Q: What does HISS give for the (11-20) surface of RhCoLa2O6 [R-3] (5.6 Å film)?
A: The total magnetic moment per atom is 0.20 Bohr magnetons per atom.

Q: What does r2SCAN give for the (100) surface of RhMnBaP2 [I-4m2] (5.9 Å film)?
A: The total magnetic moment per atom is 0.67 Bohr magnetons per atom.

Task: estimate the optPBE-vdW result for a (010)-oriented slab of Fe2Ti4As3 (about 11 Å thick ({10-10} on the underlying hexagonal axes)).
Answer: total magnetic moment per atom 0.35 Bohr magnetons per atom

Task: estimate the HISS result for the (10-10) surface of CrLiRb2Br6 [P-3m1] (6.3 Å film).
Answer: total magnetic moment per atom 0.30 Bohr magnetons per atom

Q: What does AM05 give for Ir5Mn [P2/m]?
A: The total magnetic moment per atom is 0.32 Bohr magnetons per atom.

In the lab, CoMn2Ge (F-43m) shows a saturation moment per atom of 0.7475 μB (polycrystal, 5 K, SQUID).
Q: What does MS-PBEl give for Hg2CuTi-type CoMn2Ge (remark: doubtful)?
A: The total magnetic moment per atom is 0.75 Bohr magnetons per atom.

Q: What does r2SCAN give for UOS [P4/nmm]?
A: The total magnetic moment per atom is 0.66 Bohr magnetons per atom.

Q: What does vdW-DF-C09 give for the (101) surface of MnK2Cl4Br2 [I4/mmm] (17.0 Å film)?
A: The total magnetic moment per atom is 0.33 Bohr magnetons per atom.

Task: estimate the HSE06 result for the (100) surface of Ni4Pt4Co [I4/mmm] (11.9 Å film).
Answer: total magnetic moment per atom 0.88 Bohr magnetons per atom

Q: What does SCAN+rVV10 give for ErCrO3 [Pnma]?
A: The total magnetic moment per atom is 1.20 Bohr magnetons per atom.

Q: What does HSE06 give for a (10-10)-oriented slab of InAuZr (about 12 Å thick (on the ordered crystal's own axes), with Cu for the outermost Au)?
A: The total magnetic moment per atom is 0.12 Bohr magnetons per atom.

Q: What does r2SCAN give for VMgI4 [P2/m]?
A: The total magnetic moment per atom is 0.50 Bohr magnetons per atom.

Q: What does r2SCAN give for a (100)-oriented slab of Ni4Ir (about 8 Å thick ({310} on the underlying cubic axes), with Pt for the outermost Ni)?
A: The total magnetic moment per atom is 0.79 Bohr magnetons per atom.

Task: estimate the r2SCAN result for the (010) surface of FeSeO [P21/c] (5.2 Å film).
Answer: total magnetic moment per atom 1.00 Bohr magnetons per atom

Task: estimate the r2SCAN result for the (100) surface of MoMn2B4 [Immm] (7.5 Å film).
Answer: total magnetic moment per atom 0.69 Bohr magnetons per atom

Q: What does MS-B86bl give for the (111) surface of Fe3As [Pm-3m] (8.3 Å film)?
A: The total magnetic moment per atom is 1.90 Bohr magnetons per atom.

Q: What does HISS give for IrRb4O4 [I4/m] (remark: not the ground state)?
A: The total magnetic moment per atom is 0.33 Bohr magnetons per atom.

Q: What does PBEsol give for the (100) surface of NiIr2O6 [P42/mnm] (4.4 Å film)?
A: The total magnetic moment per atom is 0.18 Bohr magnetons per atom.

Q: What does PBEsol give for YCo2Zn [R3m]?
A: The total magnetic moment per atom is 0.54 Bohr magnetons per atom.

Q: What does HSE06 give for Co3CuNi [Cm] (remark: doubtful: the cell isn't fully relaxed)?
A: The total magnetic moment per atom is 1.39 Bohr magnetons per atom.

Q: What does HSE06 give for a (001)-oriented slab of Nb11Ta (about 15 Å thick, with Cr for the outermost Nb)?
A: The total magnetic moment per atom is 0.53 Bohr magnetons per atom.

Task: estimate the r2SCAN result for the (110) surface of Pd3Ni7 [C2/m] (10.4 Å film).
Answer: total magnetic moment per atom 0.68 Bohr magnetons per atom

Task: estimate the PBEsol result for the (010) surface of RuNiLa2O6 [P21/c] (8.5 Å film).
Answer: total magnetic moment per atom 0.29 Bohr magnetons per atom

Q: What does WC give for the (110) surface of Ru2MnAs [Fm-3m] (8.4 Å film)?
A: The total magnetic moment per atom is 0.81 Bohr magnetons per atom.

Q: What does PBEsol+SOC give for FeCsI2Br [C2/m]?
A: The total magnetic moment per atom is 0.80 Bohr magnetons per atom.

Task: estimate the HSE06 result for the (0001) surface of NpCl3 [P63/m] (6.3 Å film).
Answer: total magnetic moment per atom 1.00 Bohr magnetons per atom

Q: What does PBEsol give for the (001) surface of AgTbTe2 [P-421m] (9.4 Å film) (remark: not the ground state)?
A: The total magnetic moment per atom is 1.50 Bohr magnetons per atom.

Task: estimate the LDA result for IrRuMnNb [F-43m].
Answer: total magnetic moment per atom 1.17 Bohr magnetons per atom

Measurements on GaNiFeMn (F-43m) find a saturation moment per atom of 0.8625 μB (5 K, SQUID magnetometry).
Q: What does r2SCAN give for GaNiFeMn [F-43m]?
A: The total magnetic moment per atom is 1.03 Bohr magnetons per atom.

Q: What does r2SCAN give for a (101)-oriented slab of Mn3N2 (about 11 Å thick, with Cd for the outermost Mn)?
A: The total magnetic moment per atom is 1.32 Bohr magnetons per atom.

Q: What does HSE06 give for the (11-20) surface of Cu2NiCo [R-3m] (3.7 Å film) (remark: doubtful: the cells may be in different spin or electronic states, so their differences needn't come from the stated change)?
A: The total magnetic moment per atom is 0.74 Bohr magnetons per atom.

Q: What does r2SCAN give for the (100) surface of V3Mg2O8 [C2/m] (14.6 Å film)?
A: The total magnetic moment per atom is 0.18 Bohr magnetons per atom.